Calculated properties

Q: What does r²SCAN give for Ti2AlN [P63/mmc, No. 194]?
A: The average volume per atom is 13 Å3/atom.

Q: What does r²SCAN give for KAlGe [P-6m2, No. 187]?
A: The average volume per atom is 29 Å3/atom.

Task: estimate the r2SCAN+SOC result for ZrMo2O8 [Pmn21].
Answer: average volume per atom 18 Å3/atom
When it is measured, the volume is 17.87 Å³/atom (diffraction).

Task: estimate the MS-PBEl result for BaFe2PAs [I4mm, No. 107] (-0.75% strain applied along the [100] axis).
Answer: average volume per atom 19 Å3/atom

Task: estimate the LDA result for Li2SnN2 [P-3m1, No. 164].
Answer: average volume per atom 10 Å3/atom

Task: estimate the r²SCAN result for Hf4Ir4Bi3Sb [P-43m, No. 215].
Answer: average volume per atom 22 Å3/atom

Task: estimate the r2SCAN+D3(BJ)-ATM result for ZrMo2N3 [R32, No. 155].
Answer: average volume per atom 11 Å3/atom

Q: What does rVV10 give for GeO (germanous oxide) [P4/nmm, No. 129] (remark: doubtful)?
A: The average volume per atom is 15 Å3/atom.

Q: What does HSE give for In2Al2P3Sb [R3m, No. 160]?
A: The average volume per atom is 25 Å3/atom.

Task: estimate the r²SCAN result for KNa2H3F6 [C2/m, No. 12].
Answer: average volume per atom 13 Å3/atom

Q: What does LDA give for ordered KTe0.5S1.5 [Cc, No. 9]?
A: The average volume per atom is 28 Å3/atom.
In the lab, KTe0.5S1.5 (P21/c) shows a volume of 31.75 Å³/atom (293 K, diffraction).

Task: estimate the r2SCAN+D3(BJ) result for BiSbAs2 [R3m] (+0.5% uniaxial strain along [1-100]).
Answer: average volume per atom 28 Å3/atom

Task: estimate the PET-OMAD-S (machine-learned potential) result for In4Ga2N3As3 [P3m1, No. 156].
Answer: average volume per atom 20 Å3/atom

Q: What does GGA-PBEsol give for SrPb3S4 [R-3m, No. 166] (+1% strain applied along the [1-100] axis)?
A: The average volume per atom is 26 Å3/atom.

Q: What does MACE-MPA-0 (machine-learned potential) give for NbHfB2 [Amm2, No. 38]?
A: The average volume per atom is 12 Å3/atom.

Task: estimate the GGA-PBEsol result for ordered Mg0.5Zn0.5S [I-42d, No. 122] (+1% strain applied along the [110] axis).
Answer: average volume per atom 21 Å3/atom

Q: What does HSE give for ScPdIn5 [P4/mmm, No. 123]?
A: The average volume per atom is 22 Å3/atom.

Task: estimate the GAM result for FeSi-type ruthenium monosilicide [P213, No. 198] (ε_biax = -3% in the (111) plane).
Answer: average volume per atom 12 Å3/atom

Task: estimate the LDA result for Rh3Zn2Sb [P-3m1].
Answer: average volume per atom 14 Å3/atom

Task: estimate the BEEF-vdW result for ZnSc2GeO6 [P-3m1].
Answer: average volume per atom 13 Å3/atom

Q: What does WC give for CaZnAl [C2/m, No. 12]?
A: The average volume per atom is 21 Å3/atom.

Task: estimate the GGA-PBEsol result for InAlAsBi [P-4m2, No. 115].
Answer: average volume per atom 30 Å3/atom

Task: estimate the LDA result for LiSn2I5 [C2, No. 5].
Answer: average volume per atom 35 Å3/atom

Q: What does GGA-PBEsol give for Ni3In2Se2 [R-3m, No. 166] (at a pressure of 16 GPa)?
A: The average volume per atom is 15 Å3/atom.